First-principles data

We ran BEEF-vdW on CuNi3(11-20) surface [R-3m] (6.2 Å film) (remark: doubtful: it includes the strain energy of another functional's geometry) and found that its surface energy is 2.05 J/m2. We ran r²SCAN on AgTeF6 [Fm-3m] and found that its density of states within about 0.4 eV of the Fermi level is 0.171 states/eV per atom. When a (001) film of Ti3In (about 10 Å thick ({10-10} on the underlying hexagonal axes)) is calculated with LDA, the density of states within about 0.2 eV of the Fermi level is 1.145 states/eV per atom. When Cd substituting for In (6-fold site) in In7Sn3 [P63mc] (1 in 28) is calculated with GGA-PBEsol, the density of states within about 0.4 eV of the Fermi level is 0.511 states/eV per atom. We ran PET-OMAD-S (machine-learned potential) on a neutral molybdenum-on-tantalum antisite defect (Mo_Ta) (site 1 of 2) in ordered TaW0.5Mo0.5S4 [P3m1] (48-atom cell, from the pure elements) (remark: doubtful: it includes the strain energy of another functional's geometry) and found that its formation energy is 0.37 eV. When cubic double perovskite InKCs2Cl6(110) surface (11.5 Å film) is calculated with PET-OMat-S (machine-learned potential), the surface energy is 0.15 J/m2. When the (101) surface of RhAu4 [I4/m] (10.2 Å film) is calculated with HSEsol (remark: doubtful: it includes the strain energy of another functional's geometry), the surface energy is 1.57 J/m2. When ordered Rb0.5Li0.5Br(100) surface [Immm] (10.7 Å film) is calculated with HSE06, the ionization potential is 6.67 eV. We ran HSE06 on indium substituting for aluminum (In_Al) in Al4Ni3Pt [I4/mmm] (1 in 16) and found that its substitution energy is 1.45 eV. When spinel Sc2MgSe4 is calculated with r²SCAN, the lattice constant a is 11.18 Å. Measurements on it find a = 11.128 Å (powder X-ray diffraction). We ran mTASK on a neutral tellurium vacancy (V_Te) (site 3 of 3) in ordered In0.625Ga0.375Te0.375Se0.625 [P1] (32-atom cell) and found that its calculated widest gap near the Fermi level is 0.764 eV and its calculated gap between filled and empty levels is 0.764 eV. We ran TM on AlRu4Ta3 [R-3m] and found that its density of states within about 0.2 eV of the Fermi level is 0.782 states/eV per atom. We ran r²SCAN on the (100) surface of BaAg2GaSn [P4/nmm] (9.5 Å film) and found that its mean distance to the nearest neighbour is 2.840 Å, its distance between the film's outermost nuclei is 7.312 Å and its shortest distance between two atoms is 2.597 Å. We ran MACE-MPA-0 (machine-learned potential) on a neutral titanium-on-niobium antisite defect (Ti_Nb) (site 1 of 2) in TiNb2Ta3C6 [P1] (24-atom cell, from the pure elements) and found that its formation energy is -0.85 eV. We ran HSE06 on Al5PtCo4(110) surface [P4/mmm] (5.9 Å film) (remark: doubtful: the run may have ended in a false, metastable or unconverged electronic or spin state) and found that its magnetic moment is 0.58 μB/atom. We ran r²SCAN on a neutral scandium-on-nickel antisite defect (Sc_Ni) (site 2 of 4) in SnNi8Sc3 [Cm] (36-atom cell) and found that its density of states within about 0.4 eV of the Fermi level is 0.774 states/eV per atom. We ran PET-OMat-S (machine-learned potential) on Ir4Ti4Zr5(110) surface [I4/m] (14.9 Å film) and found that its surface energy is 1.90 J/m2. We ran r2SCAN+SOC on TaHfSi(100) surface [P4/nmm] (9.5 Å film) and found that its work function is 4.24 eV. We ran r²SCAN on lithium substituting for mercury (Li_Hg) (site 2 of 2) in Hg3SnSe4 [I-42m] (1 in 12) and found that its lattice constant a is 6.282 Å, its lattice constant c is 12.51 Å, its mean distance from the doped site to its 4 nearest neighbours is 2.597 Å and its change in volume per atom is -2.196 %. When zinc substituting for silver (Zn_Ag) in AuAgTe [C2/m] (1 in 8) is calculated with HSE06, the density of states within about 0.4 eV of the Fermi level is 0.077 states/eV per atom. We ran MS-PBEl on indium substituting for silver (In_Ag) in AgAu4 [I4/mmm] (1 in 5) and found that its density of states within about 0.4 eV of the Fermi level is 0.274 states/eV per atom. We ran HSE06 on the (11-20) surface of Mg2Cd3S5 [R-3m] (7.5 Å film) and found that its calculated band gap is 1.66 eV. We ran r²SCAN on a neutral aluminum vacancy (V_Al) (next to 8 Al, 1 Nb and 3 Ti) in Al6NbTi [C2/m] (24-atom cell) and found that its density of states within about 0.4 eV of the Fermi level is 0.447 states/eV per atom. We ran r²SCAN on Ti4SbN2S [P-6m2] and found that its density of states within about 0.2 eV of the Fermi level is 0.475 states/eV per atom.